Simulation summary

formula & space group & system & functional & remark & result & experiment \\
\hline
BAlPSb & P3m1 & - & DFT-PBEsol & - & lowest zone-centre optic mode frequency (negative when imaginary) 54.85 cm^-1 & - \\
NaNbO3 & R3c & - & MACE-MPA-0+D3(BJ) (machine-learned potential) & - & volume 12 Å³ per atom & volume = 11.93 Å³/atom (84 K, diffraction) \\
YSc2InN4 & R-3m & -2.4% uniaxial strain along [0001] & DFT-PBEsol & - & lowest zone-centre optic mode frequency (negative when imaginary) 102.8 cm^-1; average ε_∞ 10.12; mean long-wavelength refractive index 3.182 & - \\
Ba2SnTiO6 & Fm-3m & (001)-plane biaxial strain: -1% & DFT-PBE & without LO-TO splitting & highest phonon wavenumber at q = 0 (without LO–TO splitting) 735 cm^-1 & - \\
ordered CdS0.5Se0.5 & P4/nmm & - & DFT-PBEsol & - & D_calc 6.599 g cm⁻³; mean NN distance 2.696 Å; a 3.910 Å; lattice parameter c 11.06 Å; ⟨d_NN⟩ (Cd site, 6-fold coordination) 2.765 Å & - \\
Y3Sc4N7 & R-3m & R-3m order with 29% unlike pairs & DFT-PBEsol & - & volume 12 Å³ per atom & - \\
ScCuMn2S4 & P4/mmm & - & DFT-PBEsol & - & total magnetic moment per atom 0.3 Bohr magnetons per atom & - \\
HfSnS4 & - & sheet & HSE06@PBE & - & calculated band-gap energy 1.2 eV & - \\